Computed values

| compound | space group | observed | functional | remark | calculated band gap [eV] |
|---|---|---|---|---|---|
| MgZnO<sub>2</sub> | P3m1, trigonal | MgZnO2 (alloy, P63mc): band gap = 4.5 eV (film) | HSE | - | 3.5 |
| Sr<sub>3</sub>ZnTa<sub>2</sub>O<sub>9</sub> | P-3m1, trigonal | - | HSE | - | 5.0 |
| Na6OTe2 | Fm-3m | - | HSE | - | 1.5 |
| RbAlP | C2/m, monoclinic | - | HSE | - | 1.2 |
| Ge2PbPr2S8 | Cc, No. 9 | - | r²SCAN | 4f levels left out | 2.4 |
| Li<sub>6</sub>Si<sub>2</sub>O<sub>7</sub> | P-42<sub>1</sub>m, tetragonal | - | r²SCAN | - | 5.6 |
| Gd<sub>3</sub>(BO<sub>3</sub>)S<sub>3</sub> | P-1, triclinic | - | HSE | - | 2.4 |
| CoPb<sub>2</sub> | I4/mcm, tetragonal | - | r²SCAN | - | 0.0 |
| GeSiS<sub>3</sub> | P2<sub>1</sub>/c, monoclinic | - | HSE | - | 3.1 |
| double perovskite Ba2NiMoO6 | Fm-3m | - | HSE | - | 3.8 |
| defect chalcopyrite CdGa<sub>2</sub>Te<sub>4</sub> | - | - | HSE06+D3 | - | 1.8 |
| Ni<sub>5</sub>O<sub>8</sub> | R-3m, rhombohedral | - | r²SCAN+U | - | 0.9 |